{"compound": "Mg2Co3O8", "space_group": "C2/m", "method": "r2SCAN", "remark": "the magnetic order is undecided", "magnetic moment [μB per atom]": 0.23}
{"compound": "Bi4InS7", "space_group": "Cm", "method": "r2SCAN+rVV10", "average volume per atom [A^3/atom]": 24.7}
{"compound": "strontium magnesium fluoride (SrMgF4)", "space_group": "P21", "lab value": "volume 13.20 Å³/atom (150 K, diffraction)", "method": "r2SCAN", "average volume per atom [A^3/atom]": 13.2}
{"compound": "PrPt5", "space_group": "P6/mmm", "system": "(21-31) surface", "method": "r2SCAN", "γ_surf [J m⁻²]": 1.74}
{"compound": "CdSn2As2", "space_group": "I41/amd", "system": "(103) surface", "method": "r2SCAN+rVV10", "work function φ [eV]": 4.38}
{"compound": "Sr4SnN4", "space_group": "P-1", "method": "HSE06", "average volume per atom [A^3/atom]": 19.2}
{"compound": "MoSi2-type Zr2Pd", "space_group": "I4/mmm", "system": "(103) surface, slab: large", "method": "RPBE", "Ead of H using RPBE [eV]": -0.994}
{"compound": "Cd3Zn2TeSe4", "space_group": "C2", "method": "HSE06", "computed Eg^dir [eV]": 1.69}
{"compound": "ScFe6Sn6", "space_group": "P6/mmm", "system": "(0001) surface", "method": "r2SCAN", "remark": "on (0001), next to Fe", "dissociative adsorption barrier of gas-phase CO2 (r2SCAN) [eV]": 0.887}
{"compound": "Ca2AlO3Cl", "space_group": "P4/nmm", "method": "PBE0", "computed E_gap [eV]": 6.44}
{"compound": "hexaiodobenzene (C6I6)", "method": "r2SCAN+rVV10", "D_calc [g cm⁻³]": 4.63, "energy above the convex hull of competing phases [meV atom⁻¹]": 460, "cohesive energy of the solid [eV/atom]": 4.12}
{"compound": "Co2AlSi2", "space_group": "P-3m1", "system": "B in an interstitial position", "method": "r2SCAN", "remark": "with one Al atom pushed out of its site, with the framework broken", "Eb of one added B atom [eV]": -1.66}
{"compound": "wolframite-type InVO4", "space_group": "P2/c", "system": "(010) surface", "method": "the study of adsorption in HSE06 (starting from r2SCAN's structures)", "hybrid-DFT (HSE06) adsorption energy for *H [eV]": -1.05}
{"compound": "potassium monophosphide (KP)", "space_group": "P212121", "method": "r2SCAN+rVV10", "D_calc [g cm⁻³]": 2.14, "energy above the convex hull of competing phases [meV atom⁻¹]": -10, "cohesive energy of the solid [eV/atom]": 2.81}
{"compound": "Ba6PtTi5O18", "space_group": "P3m1", "method": "r2SCAN+rVV10", "modulus of elasticity in shear [GPa]": 79, "elastic modulus [GPa]": 200}
{"compound": "PmNiGa3", "space_group": "I4mm", "method": "r2SCAN", "modulus of elasticity in shear [GPa]": 50, "elastic modulus [GPa]": 129}
{"compound": "SrPd3In2", "space_group": "P6/mmm", "system": "(11-21) surface", "method": "r2SCAN+rVV10", "work function φ [eV]": 4.12}
{"compound": "CsCl-type ZrZn", "system": "(110) surface", "method": "r2SCAN", "remark": "on (110), next to Zr, at a higher saddle than the lowest, with the bond at 0.89 Å", "r²SCAN transition state energy for dissociative chemisorption of H2 [eV]": -0.23}
{"compound": "zinc blende GeSi", "system": "Cr-for-Si substitution", "method": "r2SCAN, against HSE06's band edges", "acceptor ionization energy [eV]": 0.69, "deepest defect level measured from the nearest band edge [eV]": 0.41}
{"compound": "RbNa2CrO4", "space_group": "I-42m", "method": "r2SCAN+U", "average volume per atom [A^3/atom]": 15.5}
{"compound": "MgSO3", "space_group": "R-3", "system": "(11-20) surface", "method": "r2SCAN", "VBM depth below vacuum [eV]": 6.58}
{"compound": "LiAu3Ga3", "space_group": "R-3", "method": "r2SCAN", "modulus of elasticity in shear [GPa]": 30, "elastic modulus [GPa]": 80}
{"compound": "LaIr7", "space_group": "Fm-3m", "method": "r2SCAN", "modulus of elasticity in shear [GPa]": 157, "elastic modulus [GPa]": 397}
{"compound": "Cu2MgSnSe4", "space_group": "I-4", "system": "(110) surface", "method": "r2SCAN", "non-dissociative H2 adsorption energy with the r2SCAN functional [eV]": -0.07}
{"compound": "KCu4S4", "space_group": "P-3m1", "system": "(11-20) surface", "method": "r2SCAN", "work function φ [eV]": 4.30}
{"compound": "AgCdGaTe3", "space_group": "Cm", "system": "elements: metals", "method": "r2SCANh", "minimum swap energy ΔE_swap over pairs of unlike atoms [eV]": 0.12}
{"compound": "Mg6PtAg5", "space_group": "Cmmm", "method": "r2SCAN", "average volume per atom [A^3/atom]": 17.6}
{"compound": "TlY(BO3)2", "space_group": "R-3", "system": "(10-17) surface", "method": "r2SCAN", "remark": "perhaps lowered by a distortion", "γ_surf [J m⁻²]": 0.85}
{"compound": "Ti2C", "space_group": "Fd-3m", "method": "r2SCAN+rVV10", "K0 [GPa]": 151}
{"compound": "Mg2ZnS3", "space_group": "Cmc21", "method": "r2SCAN+rVV10", "smallest principal effective mass of holes [m0]": 0.80, "largest principal effective mass of holes [m0]": 2.37, "energy separation between the VBM and the opposite-spin valence band edge [eV]": 0.00, "vertical energy spacing from the valence band edge to the next band below [eV]": 0.04}
{"compound": "HfZr4N5", "space_group": "R-3m", "method": "PBEsol", "modulus of elasticity in shear [GPa]": 167, "elastic modulus [GPa]": 416}
{"compound": "LaCuAl3", "space_group": "I4mm", "method": "r2SCAN", "magnetic moment [μB per atom]": 0.00}